DFT results

formula; space group; case; observed; theory; remark; result
Ge2PbC3; P3m1, No. 156; P_Pb, site fraction 1/4; -; GGA-PBEsol; doubtful; unit cell dimension c 10.93 Å
Ni2Zn2SbAs; P4mm; Si substituting for As, 1 in 4; -; GGA-PBEsol; -; "unit cell dimension c 6.859 Å; ⟨d_NN⟩ (dopant site, 5-fold coordination) 2.398 Å; change in average atomic volume 1.494 %"
TeSe; P2, No. 3; Sb_Te (next to 2 Se), 16.7% Sb doping; -; r²SCAN+D3(BJ); doubtful; unit cell dimension c 7.634 Å
chalcopyrite AgGaS2; -; -; a = 5.763, c = 10.313 Å (single crystal, 298 K, X-ray diffraction); GGA-PBEsol; doubtful; unit cell dimension c 10.58 Å
β-Ge3N4; P63/m; Se substituting for N (site 1 of 2), 1 in 16; -; GGA-PBEsol; -; "unit cell dimension c 3.181 Å; ⟨d_NN⟩ (dopant site, 3-fold coordination) 2.399 Å; change in average atomic volume 4.765 %"
WTaSTe3; Pm, No. 6; -; -; GGA-PBEsol; doubtful; unit cell dimension c 13.76 Å
alpha-WO3; P4/ncc, No. 130; -; a = 5.288, c = 7.863 Å (diffraction); r²SCAN; doubtful; unit cell dimension c 7.908 Å
3R-InSe; -; Pb_In (site 1 of 2), site fraction 1/14; -; r²SCAN+D3(BJ); doubtful; unit cell dimension c 25.35 Å
TiSn3S4Te4; R3m, No. 160; -; -; GGA-PBEsol; doubtful; unit cell dimension c 18.59 Å
matlockite-type BaFI; P4/nmm; Te substituting for I, 1 in 8; -; GGA-PBE; doubtful; unit cell dimension c 8.486 Å
Zr2IrAuSn2; R3m; Ru substituting for Ir, 1 in 4; -; GGA-PBEsol; doubtful; unit cell dimension c 22.05 Å
RbAu3Se2; P-3m1, No. 164; Sb_Se, 8.33% Sb doping; -; GGA-PBEsol; doubtful; unit cell dimension c 5.460 Å
SnSiGe2; P-4m2, No. 115; Sb_Ge, 25% Sb doping; -; GGA-PBEsol; -; "unit cell dimension c 5.731 Å; ⟨d_NN⟩ (dopant site, 4-fold coordination) 2.726 Å; change in average atomic volume 6.527 %"
InGaSeTe; R3m, No. 160; Br_Se, 14.3% Br doping; -; PBE+D3(BJ); doubtful; unit cell dimension c 24.73 Å
ZrSnSe4; P-3m1, No. 164; In_Sn, site fraction 1/4; -; r²SCAN+D3(BJ); doubtful; unit cell dimension c 12.43 Å
SnF4; I4/mmm, No. 139; In_Sn, site fraction 1/5; -; r²SCAN+D3(BJ); doubtful; unit cell dimension c 7.915 Å
FeCo3PdNi3; P4mm, No. 99; -; -; GGA-PBE; doubtful; unit cell dimension c 7.136 Å
WMoO6; P4cc, No. 103; substitutional vanadium impurity at the Mo site, site fraction 1/4; -; GGA-PBEsol; -; "unit cell dimension c 7.977 Å; ⟨d_NN⟩ (dopant site, 5-fold coordination) 1.823 Å"
MgGeO2; Pm; -; -; GGA-PBEsol; doubtful; unit cell dimension c 6.621 Å
rhombohedral KNbO3; R3m, No. 160; Cl_O, 8.33% Cl doping; -; GGA-PBE; -; "unit cell dimension c 7.251 Å; ⟨d_NN⟩ at the dopant site 2.575 Å; change in average atomic volume 8.235 %"
PI3; R-3, No. 148; -; -; PBE+D3(BJ); doubtful; "unit cell dimension c 20.17 Å; average nearest-neighbor distance ⟨d_NN⟩ 2.572 Å; average nearest-neighbor distance around P (CN = 3) 2.572 Å"
Ti2TaCo9; P4/mmm, No. 123; Al_Co (site 4 of 4), 11.1% Al doping; -; GGA-PBEsol; -; "unit cell dimension c 11.05 Å; ⟨d_NN⟩ (dopant site, 12-fold coordination) 2.600 Å; change in average atomic volume 3.283 %"
WMoTe4; P-3m1; Bi substituting for Te (site 1 of 4), 1 in 24; -; rev-vdW-DF2; doubtful; unit cell dimension c 28.16 Å
BeS2; Cccm, No. 66; +4.5% biaxial strain in the (001) plane; -; GGA-PBEsol; doubtful; unit cell dimension c 5.926 Å
Zn2HgSeTe2; I-4m2, No. 119; Al_Hg, site fraction 1/5; -; GGA-PBEsol; doubtful; unit cell dimension c 18.18 Å
In2PSb; P-4m2, No. 115; Sn_In, 25% Sn doping; -; GGA-PBE; -; "unit cell dimension c 6.182 Å; ⟨d_NN⟩ (dopant site, 4-fold coordination) 2.774 Å; change in average atomic volume 1.992 %"
GeSi7; R3m, No. 160; Sb_Ge, site fraction 1/4; -; DFT-LDA; doubtful; unit cell dimension c 37.71 Å
Ruddlesden-Popper Ba2PbO4; I4/mmm; Cl substituting for O (next to 2 Pb), 5% Cl; -; GGA-PBEsol; -; "unit cell dimension c 13.31 Å; ⟨d_NN⟩ (dopant site, 2-fold coordination) 2.565 Å; change in average atomic volume 5.225 %"
ScNbS2Se2; P3m1, No. 156; -; -; PBE+D3(BJ); doubtful; unit cell dimension c 11.53 Å
K2As2SnS6; P-3, No. 147; Cl_S, 16.7% Cl doping; -; GGA-PBEsol; -; "unit cell dimension c 7.097 Å; ⟨d_NN⟩ (dopant site, 2-fold coordination) 2.824 Å; change in average atomic volume 6.227 %"
NaGa4; I4/mmm, No. 139; -; a = 4.226, c = 11.263 Å; GGA-PBEsol; doubtful; unit cell dimension c 11.21 Å
AsF5; I4/m, No. 87; -; -; PBE+D3(BJ); -; "unit cell dimension c 3.857 Å; theoretical density 3.289 g/cc; average nearest-neighbor distance ⟨d_NN⟩ 1.753 Å; average nearest-neighbor distance around As (CN = 6) 1.788 Å"